Ti3NiAl2O (Fd-3m): theory against experiment

Volume. Calculations give 12.95 Å³/atom with r2SCAN. Measurements give 13.16 Å³/atom (diffraction).